Calculated properties

compound & symmetry & system & theory & mean atomic volume [Å3/atom] & observed \\
\hline
Sc2Se3 & Fddd & - & r2SCAN+rVV10 & 23.9 & - \\
ZnSiN2 & P3m1 & - & HSE06 & 10.9 & - \\
GaAlTe₂ & P6₃mc, hexagonal & - & optB86b-vdW & 30.8 & - \\
Ca₆Cu₁₆Al₇ & Fm3̄m, cubic & - & r²SCAN & 16.3 & - \\
NdMg2SbO6 & R-3 & - & r²SCAN & 13.2 & - \\
SrSc₃Mg₂ & P6̄m2, hexagonal & - & r2SCAN+rVV10 & 27.4 & - \\
HfI4 & C2/c & - & r2SCAN+rVV10 & 40.3 & volume = 40.23 Å³/atom (diffraction) \\
CaSnTe₂ & P3̄m1, trigonal & - & HSE06+D3 & 31.0 & - \\
LiTlZn₁₄S₁₆ & P3m1, trigonal & - & r2SCANh & 20.0 & - \\
CaIrO3 & R-3 & no spin & r²SCAN & 12.6 & CaIrO3 (Cmcm): volume = 11.29 Å³/atom (2 K, diffraction) \\
Ba₂WO₂N₂ & P2₁/c, monoclinic & - & r²SCAN & 19.0 & - \\
LiPt₂Al & P4/mmm, tetragonal & - & r²SCAN & 13.4 & - \\
Hf₃PbB₅ & R3̄m, rhombohedral & - & r²SCAN & 12.8 & - \\
Ti₃Bi & I4/mmm, tetragonal & - & PBEsol & 18.2 & - \\
Ac₂AgPO₂ & P6₃/mmc, hexagonal & - & r²SCAN & 20.8 & - \\
La₂FeInO₆ & P2₁/c, monoclinic & - & HSE06 & 13.1 & - \\
Zr₃C₂ & P3̄m1, trigonal & - & r2SCAN+rVV10 & 15.6 & - \\
Y₃O₃SeF & R3̄m, rhombohedral & - & r2SCAN+rVV10 & 16.0 & - \\
Nb₂N₃ & Ia3̄, cubic & - & r²SCAN & 11.7 & - \\
Pt₄Br₇F₉ & P2, monoclinic & - & rev-vdW-DF2 & 18.2 & - \\
Mg3In2AlP3Se2S & Pmn21 & - & r2SCAN+rVV10 & 24.3 & - \\
AgCu2TaSe4 & P-42m & - & r²SCAN & 24.7 & - \\
TlMg₇Zn₆Te₇Se₇ & R3, rhombohedral & - & r²SCAN & 28.5 & - \\
MnAl₂B & Pmmm, orthorhombic & - & r²SCAN & 11.8 & - \\
LuRh2Cd2 & I4/mmm & - & r²SCAN & 18.0 & - \\
TiV₂B₄ & Immm, orthorhombic & - & PBEsol & 8.6 & - \\
NbW₂S₅Cl & R3m, rhombohedral & - & HSE06+D3 & 17.2 & - \\
W₄CoIr₃ & Pmm2, orthorhombic & - & r²SCAN & 14.5 & - \\
Ti₈P₉ & P6₃/mmc, hexagonal & - & r²SCAN & 15.8 & - \\
RhGe₂ & Cmce, orthorhombic & - & r²SCAN & 16.3 & - \\
CsSc2Ge2 & I4/mmm & - & r2SCAN+rVV10 & 32.2 & - \\
La₅Sn₄ & Pnma, orthorhombic & - & r²SCAN & 33.7 & volume = 32.83 Å³/atom (diffraction) \\